Computed values

| Formula | Symmetry | Case | expt. | Method | Volume [Å³ per atom] |
|---|---|---|---|---|---|
| Co3TeO8 | R-3m | - | - | r2SCAN+U+rVV10 | 11 |
| rhombohedral CoZrF6 | R-3 | - | volume 15.07 Å³/atom (diffraction) | r2SCAN+U | 15 |
| Cu2HgSnTe0.4S3.6 | I-42m | substitutionally disordered alloy | - | r2SCAN+rVV10 | 22 |
| GaP0.109As0.891 | F-43m | random alloy | - | DFT-r2SCAN | 22 |
| monoclinic RbTaOBr4 | C2 | - | - | r2SCAN+rVV10 | 28 |
| ZnCoPdO4 | Imma | - | - | DFT-r2SCAN | 10 |
| monoclinic Ba4RhAu | C2/c | - | - | r2SCAN+rVV10 | 44 |
| triclinic C4H4O2N2 | P-1 | - | volume 9.57 Å³/atom (300 K, diffraction) | r2SCAN+rVV10 | 9 |
| zinc-blende CdSe | F-43m | - | CdSe (P63mc): volume 28.05 Å³/atom (diffraction) | r2SCAN+rVV10 | 28 |
| orthorhombic TaIrS4 | Pmn21 | - | - | r2SCAN+rVV10 | 19 |
| Pt0.5Pd0.5S | P42/m | substitutionally disordered alloy | - | DFT-r2SCAN | 17 |
| B1 TiC | - | - | volume 10.13 Å³/atom (diffraction) | DFT-r2SCAN | 10 |